Compound & Symmetry & Case & Theory & Remark & Result & measured \\
\hline
Mg5Pt6Al & Immm & - & HISS & - & density of states within about 0.4 eV of the Fermi level 0.178 states/eV per atom & - \\
(001) V$_{5}$Al$_{2}$ surface & C2/m & 6.6 Å film & PET-OMat-S (machine-learned potential) & - & surface energy 2.4 J/m² & - \\
(11-20) MgZnGa surface & P-6m2 & 8.7 Å film & r2SCAN & doubtful & density of states within about 0.2 eV of the Fermi level 0.413 states/eV per atom & - \\
Nb$_{2}$FePd & P4/mmm & - & HISS & - & theoretical band gap 0.0 eV & - \\
chalcopyrite copper gallium sulfide & - & Au replacing Ga (AuGa), 12.5% Au & HSE06 & doubtful & net spin moment of the cell 0.000 μB & - \\
NiAg$_{3}$In$_{6}$ & P3m1 & neutral Ag vacancy (VAg) (site 3 of 3), 30-atom cell, from the pure elements & PBEsol & doubtful & defect formation energy -0.1 eV & - \\
NbIr5Ga4 & P4/mmm & - & r2SCAN & - & lattice constant a 2.934 Å; lattice constant c 16.53 Å; density 15.56 g/cm³; mean distance to the nearest neighbour 2.626 Å; shortest distance between two atoms 2.596 Å & - \\
Zr5N5O2 & C2/m & neutral Zr vacancy (next to 5 N and 1 O), 36-atom cell & r2SCAN & - & mean outward shift of the defect site's first shell of neighbours 0.176 Å; largest shift of a host atom 0.342 Å & - \\
(110) BaPt$_{2}$As surface & I-42d & 5.5 Å film & r2SCAN & - & mean distance to the nearest neighbour 2.599 Å; distance between the film's outermost nuclei 5.059 Å; shortest distance between two atoms 2.369 Å & - \\
La$_{8}$PtAu$_{2}$ & C2/m & - & PET-MAD-S 1.6 (machine-learned potential) & - & shear modulus (Hill average) 6.62 GPa; Young's modulus (Hill average) 18.64 GPa; Poisson's ratio (Hill average) 0.408; longitudinal speed of sound in a polycrystal 2.240 km/s; transverse speed of sound in a polycrystal 0.884 km/s; elastic Debye temperature 95.68 K & - \\
(010) NbWMo$_{2}$ surface & Immm & 9.0 Å film & vdW-DF3-opt2 & - & work function 4.8 eV & - \\
In$_{3}$Te$_{4}$ & R-3m & Sr replacing In (SrIn) (site 1 of 2), 1 in 12 & r2SCAN+D3(BJ) & - & substitution energy -2.3 eV & - \\
(100) Cs$_{2}$PtH$_{4}$ surface & P4$_{2}$/mnm & 12.2 Å film & HSE06 & - & surface energy 0.2 J/m² & - \\
HfZrTi$_{4}$N$_{6}$ & P3m1 & neutral Hf-on-Ti antisite defect (HfTi) (site 1 of 4), 48-atom cell, from the pure elements & MACE-MPA-0 (machine-learned potential) & - & defect formation energy 0.0 eV & - \\
cobalt & - & (0001) surface slab, about 15 Å thick, with Cu for the outermost Co & PBEsol & doubtful & spin polarisation near the Fermi level -67.25 % & - \\
TaWMo$_{3}$S$_{10}$ & Cm & - & r2SCAN+D3(BJ) & - & mean spacing of the layers 6.053 Å & - \\
Pb$_{2}$SnS$_{2}$Se & P1 & neutral Sn self-interstitial (Sn$_{i}$), 36-atom cell, from the pure elements & SCAN & doubtful: it includes the strain energy of another functional's geometry & defect formation energy 1.8 eV & - \\
Sr$_{4}$Pd$_{6}$Zn$_{2}$Al$_{7}$Ga & I-42m & - & PBEsol & - & volume 20 Å³ per atom & - \\
Ba$_{2}$SiSe$_{2}$S$_{3}$ & Cm & - & PBEsol & - & energy of formation -1.3 eV per atom & - \\
(100) Sc$_{3}$Pt$_{2}$Al surface & Immm & 5.3 Å film & PBEsol & - & theoretical band gap 0.0 eV & - \\
(111) AuCu3-type YPd$_{3}$ surface & - & 11.7 Å film & sX-LDA & doubtful: it includes the strain energy of another functional's geometry & surface energy 1.5 J/m² & - \\
HfFe$_{2}$Ni$_{3}$ & Imm2 & - & PBEsol & - & bulk modulus 199 GPa & - \\
CuAu-type NiPt & - & Cr replacing Pt (CrPt), 1 in 16 & r2SCAN & - & density of states within about 0.4 eV of the Fermi level 1.008 states/eV per atom; spin polarisation near the Fermi level -42.92 %; net spin moment of the cell 22.94 μB; largest spin moment on one atom 3.077 μB & - \\
Hf$_{5}$S$_{8}$Se$_{2}$ & C2/m & 2D sheet, 1 layer & r2SCAN+D3(BJ) & - & ionization potential 6.4 eV & - \\
(010) Ti$_{2}$TaMo$_{6}$ surface & C2/m & 6.6 Å film & optB88-vdW & - & work function 4.4 eV & - \\
Rb$_{2}$TeBrCl$_{3}$I$_{2}$ & Cm & - & AM05 & - & hole mass (harmonic mean over directions) 1.315 m_e & - \\
Ag$_{4}$Zn$_{3}$ & I4/mmm & neutral Ag vacancy (VAg) (site 1 of 2), 35-atom cell & HSE06 & doubtful & density of states within about 0.4 eV of the Fermi level 0.251 states/eV per atom & - \\
Ba$_{2}$LaTaO$_{6}$ & R-3 & Cs replacing Ba (CsBa), 7.14% Cs & PBEsol & doubtful: the moment doesn't fit the electron count, so bands are partly filled on this k-mesh & net spin moment of the cell 0.694 μB; largest spin moment on one atom 0.027 μB & - \\
Sr2CoTcO6 & I4/m & (100) surface, 8.2 Å film & HISS & not the ground state & largest spin moment on one atom 2.967 μB & - \\
monoclinic lithium hexafluorovanadate(III) & - & neutral vanadium-on-Li antisite defect (site 5 of 5), 60-atom cell & r2SCAN & - & net spin moment of the cell 16 μB; largest spin moment on one atom 2.236 μB & - \\
(010) lutetium pyrosilicate surface & P2$_{1}$/c & 5.3 Å film & PBEsol & - & theoretical smallest direct gap 3.549 eV & bulk Lu2Si2O7 (C2/m): optical gap 7.15 eV (10 K, exciton peak in synchrotron VUV luminescence excitation) \\
tavorite LiFeSO$_{4}$F & P-1 & Nb replacing S (NbS), 1 in 4 & r2SCAN & - & substitution energy -4.3 eV & - \\